Computed values

## Co3InN (Pm-3m), gap: HSE06, wavelength: 365, period: 100, width: 30, height: 150
an index that was given by hand results
remark: with an index that was given by hand
WGP extinction ratio at 365 nm: 22.3 dB
WGP transmission T (λ = 365 nm): 65 %
n_film(365 nm): 1.90
extinction coefficient k of the film at 365 nm: 2.37

## Mg2InN (P6_3/mmc, No. 194)
DFT (r2SCAN) results
formation energy per atom: -0.56 eV per atom

## RhSbS (P2_13, No. 198)
a photodiode's simulation (drift-diffusion, with HSE06's gap and carriers and r2SCAN+rVV10's spectrum) results
bandwidth-efficiency product (BEP): 0.00 GHz
quantum efficiency under 980 nm illumination: 0.00 %

## MnFe6Sn (Cmmm), (111) surface
DFT (r2SCAN) results
γ_surf: 1.86 J m⁻²

## Sc5Rh2In4 (Pbam)
DFT (r2SCAN) results
bulk modulus B0: 88 GPa

## Mg3MnTe4 (P-4m2, No. 115)
r2SCANh results
mean atomic volume: 33.2 Å3/atom

## Tb2SnSe4 (P2/m, No. 10)
hybrid DFT (HSE06) results
remark: 4f moments left out
net magnetic moment μ: 0.00 μB per atom

## Cu2CdSnSeS3(1 0 -1) (Cm, No. 8)
r2SCAN+rVV10 results
remark: may be polar
γ_surf: 0.62 J m⁻²

## wolframite-type scandium tantalate
r2SCAN+rVV10 results
formation energy per atom: -3.53 eV per atom

## Ba3Lu4O9 (R3)
hybrid DFT (HSE06) results
theoretical bandgap energy: 4.99 eV
observed: band gap 5.64 eV (powder, diffuse reflectance)

## SnGeO3 (R-3)
HSE06+D3 results
theoretical bandgap energy: 2.60 eV

## SrPd4Ga6 (P-6m2, No. 187)
DFT (r2SCAN) results
electrical resistivity due to phonon scattering at 300 K in the direction of highest conductivity (r²SCAN plus any spin-orbit coupling correction): 12.43 micro-ohm cm

## CuCrSbO6 (P4_2nm, No. 102)
r2SCAN+U results
bulk modulus B0: 216 GPa

## AgZnInS3 (Cm)
perturbation theory (r2SCAN) results
high-frequency dielectric constant ε∞ used in the AMSET calculation: 6.3

## Cu2ZrSe2S (C2/m, No. 12)
DFT (r2SCAN) results
crystallographic density Dx: 5.51 g/cm³
energy relative to competing phases: -5 meV/atom
crystal binding energy relative to isolated atoms: 4.52 eV per atom

## BaNd2S4 (I-42d, No. 122)
r2SCAN with independent particles and HSE06's gap, at 589 nm results
remark: 4f levels left out
birefringence Δn at 589 nm for a photon energy below the direct gap: 0.033
index of refraction at λ = 589 nm (if hν is below the direct bandgap): 2.74

## Föppl-structure lithium peroxide(10-10)
DFT (r2SCAN) results
γ_surf: 0.71 J m⁻²

## Ba2CaP2 (Cmc2_1, No. 36), temperature: 300
hybrid DFT (HSE06) results
lattice thermal cond. κ_latt ∥ c (T = 300 K, HSE06, Boltzmann eq.): 1.68 W/(m K)

## Pb2Bi2Te4Se (P-3m1, No. 164)
strained cells' stresses (r2SCAN+rVV10) results
P-wave modulus (AMSET input): 63 GPa

## Ca3IrO6 (R-3, No. 148)
Boltzmann equation in r2SCAN results
wave-like tunneling fraction of the lattice thermal conductivity at 300 K calculated with r2SCAN: 4.76 %
mean phonon Γ/ω (r2SCAN, 300 K): 1.5 %

## V2Si (Pnma, No. 62)
DFT (r2SCAN) results
bulk modulus B0: 140 GPa

## VRu4Ga3 (I4/mmm)
DFT (r2SCAN) results
crystallographic density Dx: 10.30 g/cm³
energy relative to competing phases: 1 meV/atom
crystal binding energy relative to isolated atoms: 5.25 eV per atom
N(EF): 0.66 per eV per atom

## chalcopyrite copper gallium sulfide, temperature: 300
DFT (PBEsol) results
maximum directional κ_lat at T = 300 K from the phonon BTE with PBEsol force constants: 15.69 W/(m K)
orientation-averaged κph at 300 K with all elements monoisotopic, from PBEsol Boltzmann transport: 15.08 W/(m K)
τ_4ph⁻¹/τ_tot⁻¹ of heat-carrying modes (300 K, BTE, PBEsol): 14.9 %
thermal-conductivity-weighted median phonon mean free path Λ50 at 300 K (Boltzmann transport, PBEsol): 255.4 nm
κL along a at 300 K (PBEsol, phonon BTE): 14.56 W/(m K)
κph,b (300 K, PBEsol BTE): 14.56 W/(m K)
observed: thermal conductivity 9.3 W/(m K) (295 K)

## lithium metagermanate (Cmc2_1, No. 36)
HSEsol results
net magnetic moment μ: 0.00 μB per atom

## Hf6Co16Si7 (Fm-3m)
DFT (r2SCAN) results
largest atom-resolved magnetic moment: 1.13 Bohr magnetons
volume magnetization μ0M: 0.00 T
Fermi-level spin polarization magnitude: 0.00 %
energetic preference for ferromagnetism over the lowest-lying alternative ordering: -25 meV per magnetic atom

## Ag2SiS3 (P2_1/c, No. 14)
strained cells' stresses (r2SCAN+rVV10) results
P-wave modulus (AMSET input): 67 GPa

## marcasite iron ditelluride(1 1 0) (Pnnm, No. 58), ISPIN = 1
DFT (r2SCAN) results
γ_surf: 1.02 J m⁻²

## Nd4As3Te (Cmmm)
DFT (r2SCAN) results
phonon-limited resistivity at 300 K along the most conductive direction (r2SCAN): 22.30 micro-ohm cm

## KAg4In8 (I4/mmm)
DFT (r2SCAN) results
shear modulus of elasticity: 19 GPa
E-modulus: 50 GPa

## BaGaAlO4 (C2, No. 5)
hybrid DFT (HSE06) results
theoretical smallest valence-to-conduction band separation at the same k-point: 5.36 eV
crystallographic density Dx: 4.59 g/cm³
energy relative to competing phases: 10 meV/atom

## Cu5O2(AsO4)2 (P-1, No. 2)
r2SCAN+U results
mean atomic volume: 11.9 Å3/atom

## Sc5Bi4Te (I4/m, No. 87)
DFT (PBEsol) results
formation energy per atom: -0.84 eV per atom